DFT results

1. β-ZrSi [Cmcm], (001) face, 9.4 Å film: GGA-PBEsol mean distance to the nearest neighbour 2.556 Å, distance between the film's outermost nuclei 7.650 Å, shortest distance between two atoms 2.413 Å
2. Ge1 Sn1 Te2 [Cm], (010) face, 10.7 Å film: revPBE ionization potential 4.61 eV
3. Ge2 S1 Se2 Sn1 [P3m1], (11$\bar{2}$0) face, 7.9 Å film: GGA-PBEsol electron affinity 4.02 eV
4. Mo2S3Se, sheet: WC mean electron effective mass 0.44 electron masses
5. Al2 As3 B3 In1 Sb3 [Cm]: r2SCAN+rVV10 (remark: doubtful: it includes the strain energy of another functional's geometry) energy of mixing from Al2InB3Sb6 and Al2InB3As6 in the Cm structure 90.07 meV/atom
6. Hf1 O8 Ti2 Zr1 [C222], neutral hafnium-on-titanium antisite ($\mathrm{Hf_{Ti}}$), 36-atom cell, from the pure elements: GGA-PBEsol (remark: doubtful) formation energy -1.19 eV
7. cubic CdF$_{2}$, (110) face, 9.4 Å film: optB86b-vdW calculated smallest direct gap 3.239 eV [lab value: bulk CdF2 (Fm-3m): smallest direct gap 8.4 eV]
8. S1 Ta1 Te1 [R3m], nanosheet, 1 layer: PBE+D3(BJ) (remark: doubtful) work function 4.79 eV
9. Mo2 S1 Se6 Te1 W2, nanosheet: r2SCAN+rVV10 (remark: doubtful: it includes the strain energy of another functional's geometry) energy of mixing from WMoSe3Te and WMoSe3S as such sheets -2.923 meV/atom
10. FeSi-type CoGe, neutral germanium-on-cobalt antisite ($\mathrm{Ge_{Co}}$), 32-atom cell, Co-rich: LDA (remark: doubtful: it includes the strain energy of another functional's geometry) formation energy 4.17 eV
11. CsMn2P2 [I4/mmm], Cu substituting for Mn, 25% Cu: GGA-PBEsol (remark: doubtful) density of states within about 0.4 eV of the Fermi level 0.640 states/eV per atom, spin polarisation near the Fermi level -19.35 %, net spin moment of the cell 2.817 μB, largest spin moment on one atom 2.091 μB
12. rock-salt SnTe [Fm-3m], (001) surface, 12.6 Å film: PET-MAD-S 1.6 (machine-learned potential) surface energy 0.16 J/m²
13. NaSnP [P63mc]: GGA-PBEsol calculated smallest direct gap 0.995 eV
14. C2 Si1 W1 [R3m]: vdW-DF-cx density of states within about 0.4 eV of the Fermi level 0.400 states/eV per atom
15. O4 Ti1 Zr1 [Pmc2$_{1}$], neutral oxygen vacancy ($\mathrm{V_{O}}$) (next to 2 Ti and 1 Zr), 24-atom cell, from the pure elements: MACE-MPA-0 (machine-learned potential) (remark: doubtful) formation energy 5.00 eV
16. Bi1 Cs1 F6 [R$\bar{3}$], (11$\bar{2}$0) face, 8.2 Å film: HSE06@PBE electron affinity 6.31 eV
17. A15 Nb$_{3}$Sn: LDA (remark: doubtful) density of states within about 0.4 eV of the Fermi level 1.104 states/eV per atom
18. Ge3 Li1 Sr2 [Pnnm], (010) face, 11.7 Å film: GGA-PBEsol mean distance to the nearest neighbour 2.782 Å, distance between the film's outermost nuclei 10.50 Å, shortest distance between two atoms 2.498 Å
19. GeSiN2O [Cc], H substituting for O, 1 in 6: SevenNet-l3i5 (machine-learned potential) substitution energy 4.30 eV
20. Mo1 S3 Se1 W1 [P3m1]: PBE+D3(BJ) lattice constant a 3.181 Å, lattice constant c 24.50 Å
21. Ge1 Si3 W2 [Amm2], neutral silicon vacancy ($\mathrm{V_{Si}}$) (next to 5 Si and 5 W), 36-atom cell, from the pure elements: GGA-PBEsol (remark: doubtful: it includes the strain energy of another functional's geometry) formation energy 2.83 eV
22. RuPtAuCu [Pmm2], (110) surface, 9.0 Å film: GGA-PBE calculated band gap 0.00 eV
23. Hf2 S6 V1 [C2/m], nanosheet, 2 layers: PBE+D3(BJ) work function 5.91 eV
24. LuF3 [P-3m1], (10-10) surface, 16.5 Å film: PW91 (remark: doubtful: it includes the strain energy of another functional's geometry) surface energy 0.12 J/m²